First-principles data

r2SCAN meta-GGA predicts that Ag₂Cd in P6̄2m, #189 (non-spin-polarized) has an average volume per atom of 18.3 Å^3/atom.
HSE06+D3 gives GdCl2 in R3m an average volume per atom of 25.0 Å^3/atom.
r2SCAN meta-GGA predicts that CsTl₄F₅ in C2/m, #12 has an average volume per atom of 22.8 Å^3/atom.
r2SCAN+rVV10 predicts that KLaO₂ in R3̄m, #166 has an average volume per atom of 18.3 Å^3/atom. Measurements on it find a volume of 18.49 Å³/atom (diffraction).
r2SCAN meta-GGA gives CaAlF5 in C2221 an average volume per atom of 12.4 Å^3/atom. In experiments on CaAlF5 (C2/c), the volume is 13.09 Å³/atom (diffraction).
DFT (PBE) gives Na₃Cd₂IrO₆ in C2/m, #12 an average volume per atom of 12.9 Å^3/atom. Experimentally, it has a volume of 12.34 Å³/atom (diffraction).
HSE06 hybrid DFT predicts that TlNbWO₆ in Ima2, #46 has an average volume per atom of 15.8 Å^3/atom.
r2SCAN+U+rVV10 predicts that LiTiCl3 in R32 has an average volume per atom of 20.4 Å^3/atom.
DFT (PBE) gives rhombohedral BaCeO₃ an average volume per atom of 17.4 Å^3/atom. As measured, BaCeO3 (R-3c) has a volume of 17.32 Å³/atom (diffraction).
r2SCAN meta-GGA gives Ti₃Fe₄Pd₂Ga₃ in P3̄m1, #164 an average volume per atom of 13.5 Å^3/atom.
r2SCAN meta-GGA predicts that Cs₂SrSn₄ in Cmcm, #63 has an average volume per atom of 49.2 Å^3/atom.
HSE06 hybrid DFT gives Fe₃AlO₆ in Pna2₁, #33 an average volume per atom of 10.2 Å^3/atom.
r2SCAN meta-GGA gives LuCo₄Ge₇ in P4̄3m, #215 an average volume per atom of 15.4 Å^3/atom.
BEEF-vdW gives Mn₂MoAl in Fm3̄m, #225 an average volume per atom of 12.8 Å^3/atom.
r2SCAN meta-GGA predicts that Zn₄MnSe₅ in Cm, #8 has an average volume per atom of 23.2 Å^3/atom.
r2SCAN meta-GGA predicts that NaCrSnO4 in Pm has an average volume per atom of 12.9 Å^3/atom.
r2SCAN+rVV10 predicts that Rb₄CuO₂Br₂ in Ibam, #72 has an average volume per atom of 28.7 Å^3/atom.
DFT (PBE) gives NaCrVF6 in P-31c an average volume per atom of 12.2 Å^3/atom.
DFT (PBE) predicts that Li₂SnF₆ in Immm, #71 has an average volume per atom of 16.8 Å^3/atom.
r2SCAN meta-GGA predicts that TiVN₂ in F4̄3m, #216 (non-spin-polarized) has an average volume per atom of 9.1 Å^3/atom.
r2SCAN+U predicts that CsNi₂F₆ in Fd3̄m, #227 has an average volume per atom of 14.6 Å^3/atom.
r2SCAN+rVV10 predicts that WO₃ in C2, #5 has an average volume per atom of 13.0 Å^3/atom. As measured, WO3 (P21/c) has a volume of 13.24 Å³/atom (diffraction).
r2SCAN meta-GGA gives Cs2Fe2O3Se in Pnc2 an average volume per atom of 22.5 Å^3/atom.
r2SCAN meta-GGA predicts that MgZn in Pm3̄m, #221 has an average volume per atom of 17.4 Å^3/atom.